DFT results

Q: What does HISS give for MgGeF4 [Amm2]?
A: The theoretical smallest direct gap is 6.599 eV.

Task: estimate the HISS result for HfPt2Se5Te [P3m1] ((0001) biaxial strain, ε = -0.8%).
Answer: theoretical smallest direct gap 1.528 eV

Q: What does DFT-PBEsol give for LiCd2AlSe4 [I-4] (at 2 GPa)?
A: The theoretical smallest direct gap is 1.765 eV.

Q: What does DFT-HSE06 give for fluorite calcium fluoride?
A: The theoretical smallest direct gap is 9.652 eV.
Measurements on it find a smallest direct gap of 12.1 eV (far-UV reflectance).

Q: What does DFT-HSE06 give for BeHgS2 [R3m]?
A: The theoretical smallest direct gap is 1.823 eV.

Q: What does DFT-PBEsol give for KLi2F3 [Immm] (+1.6% biaxial strain in the (010) plane)?
A: The theoretical smallest direct gap is 7.065 eV.

Task: estimate the DFT-HSE06 result for Sr6Ca2N4Se [R3m].
Answer: theoretical smallest direct gap 0.771 eV

Task: estimate the DFT (LDA) result for ordered LiBa0.5Sr0.5As [P-3m1] (lattice fixed to that of Li2BaSrP2).
Answer: theoretical smallest direct gap 0.870 eV

Q: What does DFT (LDA) give for PbAs2Te4 [R-3m] (lattice fixed to that of GeAs2Te4) (remark: doubtful: the gap is so narrow that the bands may be crossed or inverted)?
A: The theoretical smallest direct gap is 0.260 eV.

Q: What does DD-r2SCANH give for Sr2Ca4TeSe5 [C2] (+2.25% shear strain between [100] and [010])?
A: The theoretical smallest direct gap is 4.029 eV.

Task: estimate the DD-r2SCANH result for YAt3 [Cmcm].
Answer: theoretical smallest direct gap 2.558 eV

Q: What does SG4 give for CdMgSe2 [Pmc21]?
A: The theoretical smallest direct gap is 1.545 eV.

Task: estimate the DFT-PBEsol result for ordered Ga0.4In0.4Al0.2N [R-3m].
Answer: theoretical smallest direct gap 1.324 eV

Task: estimate the MN15-L result for FrRb2TaO4 [I-42m].
Answer: theoretical smallest direct gap 3.296 eV

Task: estimate the TPSS result for Ba2PI [P-3m1].
Answer: theoretical smallest direct gap 1.533 eV

Task: estimate the MS2 result for SnSi5 [I-4m2] (under uniaxial strain of -1.5% in the [001] direction).
Answer: theoretical smallest direct gap 0.668 eV

Task: estimate the DFT-HSE06 result for AuAlS2 [C2/c] (biaxially strained by +1.5% in the (001) plane, cell otherwise fixed).
Answer: theoretical smallest direct gap 2.097 eV

Q: What does M05-2X give for CsMg2Cd2Bi3 [P4mm]?
A: The theoretical smallest direct gap is 2.832 eV.

Q: What does DFT-HSE06 give for Na2TaBiO6 [Fm-3m]?
A: The theoretical smallest direct gap is 2.577 eV.

Task: estimate the DFT-PBEsol result for SrPbF6 (strontium hexafluoroplumbate) [R-3m] (lattice fixed to that of SrGeF6).
Answer: theoretical smallest direct gap 3.418 eV

Q: What does PBEsol0 give for Pb7S3Se4 [R3m]?
A: The theoretical smallest direct gap is 1.091 eV.

Task: estimate the v2-sregTM result for BaTa2O6 (barium metatantalate) [P-31m].
Answer: theoretical smallest direct gap 4.581 eV
In experiments on BaTa2O6 (tetragonal, P4/mbm), the band gap is 3.8 eV.

Task: estimate the DFT-r2SCAN result for ZnSnSb2 (zinc tin antimonide) [I-42d] (under uniaxial strain of -1% in the [110] direction) (remark: doubtful: the gap is so narrow that the bands may be crossed or inverted).
Answer: theoretical smallest direct gap 0.139 eV
Measurements on unstrained ZnSnSb2 (chalcopyrite, I-42d) find a band gap of 0.4 eV (298 K).

Task: estimate the HISS result for ordered AlP0.8Sb0.2 [R3m].
Answer: theoretical smallest direct gap 1.750 eV